## Ti$_{2}$CN in Cm
PBE results
volume: 9.8 Å^3/atom

## TaFeCaPbO$_{6}$ in F$\bar{4}$3m, pressure: 6 GPa
PET-OMat-S (machine-learned potential) results
volume: 11.9 Å^3/atom

## HfTi$_{4}$CN$_{4}$ in R3m
PET-OMat-S (machine-learned potential) results
min. optical phonon freq. at Γ (imag. as negative): 98.80 cm-1

## ordered Hf$_{0.5}$Ti$_{0.5}$O$_{2}$ in Pmmn, pressure: 20 GPa
PBE results
volume: 9.7 Å^3/atom

## iron telluride in Fm$\bar{3}$m
LDA results
remark: not the ground state
total magnetic moment per atom: 1.41 μB/atom

## ordered GeS$_{0.25}$Se$_{0.75}$ in Pm
HSE06@PBE results
calculated energy band gap: 1.32 eV
lab value: GeS0.25Se0.75 (alloy, Pnma): band gap = 1.27 eV (nanostructure, diffuse reflectance)

## Li2Cl3 in R-3c
LDA results
calculated density: 2.337 g/cc
average distance from each atom to its closest neighbor: 2.415 Å
lattice constant a: 5.633 Å
c-axis length: 18.65 Å
⟨d⟩ from the Li site to its 6 NNs: 2.436 Å

## tungsten trioxide in P4/nmm, -3% equibiaxial strain in (001), other strain components zero
PBE results
remark: doubtful
effective mass of electrons: 0.25 m₀
lab value: unstrained WO3 (P21/c): electron mass = 0.9 m_e (298 K, approximate value)

## ZnAl in Pm-3m
LDA results
remark: doubtful: the cell is unstable against strain in DFT
second-order elastic constant C$_{11}$: 46.65 GPa
second-order elastic constant C$_{12}$: 101.5 GPa
second-order elastic constant C$_{44}$: 34.46 GPa

## InYP$_{2}$ in P4/mmm
LDA results
mean density of states in a window of roughly ±0.2 eV centred on E$_{F}$: 0.388 states/eV per atom
average band velocity magnitude at E$_{F}$: 5.433 10⁵ m/s

## PbRuO3 in Pm-3m
r²SCAN results
formation energy from the elements: -1.10 eV per atom

## GaCu$_{4}$AsO$_{8}$ in I$\bar{4}$m2
AM05 results
mean density of states in a window of roughly ±0.4 eV centred on E$_{F}$: 0.388 states/eV per atom
spin polarization around the Fermi energy: -3.77 %
highest spin magnetic moment among all atomic sites: 0.445 μ_B